{"compound": "W2S3Te", "space_group": "Pmc21", "system": "isolated sheet, number of layers: 1", "method": "HSE03", "calculated band gap E_g [eV]": 1.97}
{"compound": "PbO", "space_group": "Pmn21", "system": "sheet, 3 layers", "method": "HSE06@PBE", "calculated band gap E_g [eV]": 2.78, "measured": "bulk PbO (phase not stated): band gap 2.8 eV"}
{"compound": "LiI", "space_group": "P63mc", "method": "HSE06", "calculated band gap E_g [eV]": 5.36, "measured": "LiI (P63mc): optical gap 6.12 eV (film, exciton spectrum)"}
{"compound": "Al4Ga2Se5S", "system": "isolated sheet", "method": "PW91", "calculated band gap E_g [eV]": 2.18}
{"compound": "LiAg3", "space_group": "Fmmm", "method": "PBEsol", "calculated band gap E_g [eV]": 0.00}
{"compound": "PtS2", "space_group": "P-3m1", "system": "isolated sheet, number of layers: 1", "method": "HSE06", "calculated band gap E_g [eV]": 2.72, "measured": "PtS2 (1T layered, P-3m1): band gap 1.03 eV (few layers, film, 3.8 nm, 77 K, STS)"}
{"compound": "SnSSe", "space_group": "P3m1", "system": "isolated sheet, 5-layer", "method": "HSEsol", "calculated band gap E_g [eV]": 1.25, "measured": "SnSSe (alloy, P-3m1): band gap 1.59 eV (nanostructure, diffuse reflectance)"}
{"compound": "LaYAl2O6", "space_group": "R32", "method": "PBE", "calculated band gap E_g [eV]": 4.59}